DFT results

Calculations on Al5Rh4Ir [P4/m, #83] with PET-OMat-S (machine-learned potential) yield an elastic tensor component C44 of 110.5 GPa, a Poisson's ratio νH in the Hill approximation of 0.293, a longitudinal sound velocity vl (polycrystalline) of 5.965 km/s, a transverse elastic wave velocity in the polycrystal of 3.227 km/s and a Debye temperature (elastic) of 449.8 K.

With r²SCAN+rVV10, we obtain for D019 Ti3Ga [P63/mmc] (+0.75% uniaxial strain along [11-20]) a ΔE vs. the undeformed cell of 0.335 meV/atom and a tension-positive uniaxial stress of 0.963 GPa.

With LDA, we obtain for MnTe2 [Pa-3, #205] an average DOS within approximately ±0.4 eV of the Fermi level of 0.794 states/eV per atom, a spin polarization ratio near the Fermi energy of -27.03 % and a highest spin moment of any atom of 3.273 μ_B. As measured, MnTe2 (Pa-3) has an ordered moment of 4.28 μB (for Mn, at 4 K).

Calculations on AlMn [P4/mmm] with PBE (remark: not the ground state) yield a magnetization M of 0.00 μB per atom.

With PBE, we obtain for FeMn12Tm [Fm-3c, #226] an E_form of 0.05 eV per atom.

With PBEsol, we obtain for Ni3Cu3Al2 [P-4m2] an incompressibility of 178 GPa.

Calculations on Mg2SnSiN4 [I-42m] with PET-OMat-S+D3(BJ) (machine-learned potential) yield a configurational energy (I-4 ordering taken as zero) of 20.32 meV/atom.

With SevenNet-0 (machine-learned potential), we obtain for Al2B3N3P2 [Cm] an E_form of -0.57 eV per atom.